Crystal  Symmetry  System  Method  Remark  Result  measured
TiMoS4  P-6m2  -1.5% uniaxial strain along [1-100], other dimensions held  rSCAN  -  theoretical band gap 0.0 eV  -
SrZrO3  Pnma  +1.5% uniaxial strain along [010]  PBEsol  -  theoretical band gap 3.7 eV  -
Cu2CdSnO4  P312, No. 149  (10-10) plane strained biaxially by +1%  PBEsol  -  volume 14 A^3/atom  -
ordered MoSTe0.5Se0.5  P3m1, No. 156  [11-20] axis strained uniaxially by -0.5%  rev-vdW-DF2  -  unit cell dimension a 3.289 Å; cell length c 25.75 Å; ρ 6.389 g/cm^3; average nearest-neighbor distance 2.490 Å; shortest Te nearest-neighbour distance 2.714 Å; maximum first-shell bond length around tellurium 2.717 Å  -
Zr3WGe3Si5  P2, No. 3  -  r2SCAN+rVV10  -  near-Fermi-level density of states (DOS, window half-width ≈ 0.4 eV) 0.262 states/eV per atom  -
ScAl3C3  P63/mmc, No. 194  ε = +1% along [0001], all other strain components zero  HSE03  doubtful: the step to a band edge, which was taken from another method's bands, may not hold here  theoretical band gap 0.6 eV  -
W4MoN5  P-6m2  -  PET-OMat-S (machine-learned potential)  -  formation energy per atom -0.3 eV atom⁻¹  -
Pt2CuAl  P4/mmm, No. 123  [110] axis strained uniaxially by -1.5%  LDA  -  unit cell dimension a 3.895 Å; cell length c 3.509 Å; ρ 14.99 g/cm^3; average nearest-neighbor distance 2.621 Å; shortest Pt nearest-neighbour distance 2.621 Å; maximum first-shell bond length around platinum 2.774 Å  -
MgCdZn4S6  R3m, No. 160  ε_biax = +1% in the (11-20) plane, all other strains zero  LDA  -  average nearest-neighbor distance 2.335 Å; shortest S nearest-neighbour distance 2.304 Å; maximum first-shell bond length around sulfur 2.504 Å  -
AsSbSTe2  -  two-dimensional (2D) nanosheet  HSE06  doubtful  CBM depth below vacuum 4.7 eV  -
L12 MnPt3  Pm-3m  -  WC  -  near-Fermi-level density of states (DOS, window half-width ≈ 0.2 eV) 0.809 states/eV per atom; average Fermi velocity 4.090 10⁵ m/s; spin polarization near the Fermi level 29.51 %; highest spin moment of any atom 3.596 μB  ordered moment = 3.6 μB (Cu3Au type, for Mn, 77 K, atomically ordered)
RePt9  P-6m2, No. 187  -  LDA  -  near-Fermi-level density of states (DOS, window half-width ≈ 0.2 eV) 1.486 states/eV per atom  -
LiCuCl2  Pmn21, No. 31  -  HSEsol  -  theoretical smallest valence-to-conduction band gap at the same k-point 3.377 eV  -
Pd3AgCu2Sn2  Pm, No. 6  (001) plane strained biaxially by +0.8%  PBE  -  near-Fermi-level density of states (DOS, window half-width ≈ 0.2 eV) 0.389 states/eV per atom; E_strained − E_unstrained 0.854 meV atom⁻¹; average of the two in-plane principal stresses (tension taken as positive) 1.081 GPa  -
Ti2CS2  I4/mmm, No. 139  -  PBE+D3(BJ)  doubtful  cell length c 10.12 Å  -
Ni3S2  R32, No. 155  [11-20] axis strained uniaxially by -1.6%  WC  -  volume 13 A^3/atom  unstrained Ni3S2 (R32): volume = 13.60 Å³/atom (diffraction)
YScGaN3  P3m1  -1% uniaxial strain along [11-20]  HSE06  -  theoretical smallest valence-to-conduction band gap at the same k-point 2.831 eV  -
ordered Ta0.5Nb0.5C  P3m1, No. 156  using the TaNbN2 cell parameters  PBEsol  -  near-Fermi-level density of states (DOS, window half-width ≈ 0.4 eV) 0.472 states/eV per atom  -
In2AlP2Sb  Imm2, No. 44  (100) plane strained biaxially by +0.75%  PBEsol  -  volume 27 A^3/atom  -
hexagonal BN  -  at 1 GPa  r2SCAN+rVV10  -  theoretical band gap 4.0 eV  BN (h-BN, P63/mmc) at ambient pressure: band gap = 5.97 eV (approximate)
Sr2NbTiO6  P4/mmm, No. 123  -  WC  -  near-Fermi-level density of states (DOS, window half-width ≈ 0.2 eV) 0.188 states/eV per atom  -
ScTaCl8  P2, No. 3  -  LAK  doubtful  hole eff. mass (directional harmonic avg.) 2.167 mₑ  -
Cd2B2O5  P-1, No. 2  (010) plane strained biaxially by +1.5%  PBE  -  E_strained − E_unstrained 2.359 meV atom⁻¹; average of the two in-plane principal stresses (tension taken as positive) 2.103 GPa  -
Ti3Se5Te  P3m1, No. 156  -  r2SCAN+rVV10  -  near-Fermi-level density of states (DOS, window half-width ≈ 0.2 eV) 0.255 states/eV per atom  -
rock-salt PbTe  Fm-3m  -0.5% biaxial strain in the (001) plane  LDA  -  E_strained − E_unstrained 0.741 meV atom⁻¹; average of the two in-plane principal stresses (tension taken as positive) -0.744 GPa  -
MnFePdNi9  P4mm, No. 99  -  PBE  -  formation energy per atom -0.1 eV atom⁻¹  -
cubic perovskite BaNbO3  Pm-3m  -  PET-OMat-S (machine-learned potential)  -  volume 14 A^3/atom  volume = 13.18 Å³/atom (diffraction)
BaSn  Cmcm, No. 63  -  PBEsol  -  near-Fermi-level density of states (DOS, window half-width ≈ 0.2 eV) 0.410 states/eV per atom  -
Al3PAs2  P3m1, No. 156  ε_biax = +1.5% in the (11-20) plane, all other strains zero  HSE06@PBE  -  theoretical smallest valence-to-conduction band gap at the same k-point 2.489 eV  -
SnMgTe2  P-6m2  at 2 GPa  HSE06  doubtful: the step to a band edge, which was taken from another method's bands, may not hold here  theoretical band gap 0.0 eV  -
WMoSSe3  P3m1  -2.25% biaxial strain in the (0001) plane, other dimensions held  PBE+D3(BJ)  -  hole eff. mass (directional harmonic avg.) 0.979 mₑ; E_strained − E_unstrained 16.20 meV atom⁻¹; average of the two in-plane principal stresses (tension taken as positive) -6.155 GPa  -
Hf2Si2SO7  Cm  -  PBE0@PBE  -  theoretical band gap 5.7 eV  -